Within DFT-PBEsol, the (11-20) trigonal InGaSb₂ surface (P3m1) (6.7 Å film) is found to have a theoretical bandgap energy of 0.46 eV. Experimentally, bulk Ga0.5In0.5Sb (alloy, F-43m) has a band gap of 0.43 eV.

Within RPBE, the (001) surface of AgAl (I41/amd) (12.5 Å film) is found to have a theoretical bandgap energy of 0.00 eV.

the (100) tetragonal ErRuNiSi₂ surface (I-4m2) (4.0 Å film) was studied in DFT-PBE, where its theoretical bandgap energy equals 0.00 eV.

Within HSEsol, monoclinic In₃GaSe₃S (Cm) is found to have a theoretical bandgap energy of 1.15 eV.

Within DFT-PBE, a (110)-cut slab of Li₂GaPTe (about 10 Å thick (on the ordered crystal's own axes), with Cu for the outermost Li) is found to have a theoretical bandgap energy of 0.00 eV.

Within DFT-PBEsol, the (11-20) rhombohedral HfZrTi₂N₄ surface (R-3m) (6.3 Å film) is found to have a theoretical bandgap energy of 0.00 eV.

Within DFT-PBE, a (110)-cut slab of Mg₂Pb (about 10 Å thick, with Sn for the outermost Pb) is found to have a theoretical bandgap energy of 0.00 eV.

Within HSE06@PBE, the (010) M'-YTaO₄ surface (16.3 Å film) is found to have a theoretical bandgap energy of 6.04 eV. When YTaO4 (P2/c) is measured, the optical gap is 5.1 eV (at an unstated temperature, from absorption and luminescence, on a powder).

the (0001) ilmenite-type MgSiO₃ surface (9.1 Å film) was studied in HSE06@PBE, where its theoretical bandgap energy equals 5.40 eV. In the lab, bulk MgSiO3 (enstatite, Pbca) shows a band gap of 8.8 eV (300 K, normal-incidence specular reflectance).

rhombohedral Bi₂Se₃ was studied in PBEsol+D3 (remark: doubtful: the gap is so narrow that the bands may be crossed or inverted), where its theoretical bandgap energy equals 0.05 eV. Measurements on Bi2Se3 (R-3m) find a band gap of 0.28 eV (tetradymite type).

Within PBE+D3(BJ), a freestanding sheet of monoclinic HfZrS₆ (Pm) (2 layers) is found to have a theoretical bandgap energy of 0.94 eV.

A freestanding sheet of rhombohedral CdCl₂ (R-3m) (1 layer) was studied in r²SCAN+D3(BJ), where its theoretical bandgap energy equals 4.68 eV. In the lab, bulk CdCl2 (R-3m) shows a band gap of 6.4 eV (single crystal, near-normal-incidence reflectance).

the (010) orthorhombic W₃Re surface (Immm) (4.4 Å film) was studied in WC, where its theoretical bandgap energy equals 0.00 eV. When bulk W3Re (A15, Pm-3n) is measured, the band gap is 0 eV (a metal, no gap).

BiSbSe3 (R3m) was studied in DFT (LDA) (remark: doubtful: the gap is so narrow that the bands may be crossed or inverted), where its theoretical bandgap energy equals 0.07 eV.

the (11-20) rhombohedral Cd₂SSe surface (R3m) (6.3 Å film) was studied in HSE06@PBE, where its theoretical bandgap energy equals 2.45 eV.

The (101) surface of ZnGa2S4 (I-42m) (13.9 Å film) was studied in HSE06+D4, where its theoretical bandgap energy equals 3.11 eV.

monoclinic Ga₅P₂As₃ (Cm) was studied in PBEsol+D3, where its theoretical bandgap energy equals 0.99 eV. Experiment gives GaAs0.6P0.4 (alloy, F-43m) a band gap of 1.91 eV (300 K).

Within PBEsol+D3(BJ), the (100) tetragonal In₂AlSb₃ surface (I-4m2) (4.5 Å film) is found to have a theoretical bandgap energy of 1.17 eV.

the (0001) hcp Li surface (10.2 Å film) was studied in RPBE, where its theoretical bandgap energy equals 0.00 eV. In the lab, bulk Li (phase not stated) shows a band gap of 0 eV (a metal, no gap).

Within HSE06@PBE, the (11-20) rhombohedral GaAlO₃ surface (R-3) (7.4 Å film) is found to have a theoretical bandgap energy of 3.90 eV. As measured, GaAlO3 (alloy, R-3c) has a band gap of 6.45 eV (film, XPS energy-loss onset).

Within PBE+D3(BJ), the (11-20) rhombohedral Cd₂AsCl surface (R3m) (6.6 Å film) is found to have a theoretical bandgap energy of 1.45 eV.

Within HSE03, the (010) monoclinic NbVO₅ surface (Cm) (5.5 Å film) is found to have a theoretical bandgap energy of 2.92 eV.

Within r²SCAN+D3(BJ), Ga4AlAs5 (Imm2) is found to have a theoretical bandgap energy of 1.21 eV. In experiments on Al0.2Ga0.8As (alloy, F-43m), the band gap is 1.76 eV (film, low temperature, -400 mV bias, photocurrent onset).

the (10-10) trigonal Al₅GaN₆ surface (P31m) (14.1 Å film) was studied in hybrid DFT (HSE06), where its theoretical bandgap energy equals 4.23 eV.

rhombohedral LaScBiAlO₆ (R3) was studied in r²SCANh, where its theoretical bandgap energy equals 3.45 eV.

Within DFT (LDA), the (100) tetragonal Mg₃ZnO₄ surface (I4/mmm) (4.3 Å film) is found to have a theoretical bandgap energy of 2.50 eV.

Within HSE06@PBE, 6H-ZnS (P63mc) is found to have a theoretical bandgap energy of 3.43 eV. Experiment gives it a band gap of 3.84 eV (6H).

The (110) surface of K (Im-3m) (14.9 Å film) was studied in DFT-PBE, where its theoretical bandgap energy equals 0.00 eV. Measurements on bulk K (bcc, Im-3m) find a band gap of 0 eV (a metal, no gap).

Within DFT-PBEsol, the (110) tetragonal WNi surface (P4/mmm) (11.3 Å film) is found to have a theoretical bandgap energy of 0.00 eV.

the (010) monoclinic InSc₂BN₄ surface (Cm) (6.9 Å film) was studied in HSEsol (remark: doubtful: the cells may differ in a second way, such as a distortion that only some of them made, so their differences needn't come from the stated change), where its theoretical bandgap energy equals 2.47 eV.

pyrite-type PdSe₂ was studied in hybrid DFT (HSE06), where its theoretical bandgap energy equals 0.00 eV. Experimentally, PdSe2 (layered pentagonal, Pbca) has a band gap of 0.5 eV (optical transmission and reflection).

Within PBEsol0, tetragonal Ba₂CaPbTi₄O₁₂ (I4/mmm) is found to have a theoretical bandgap energy of 3.76 eV.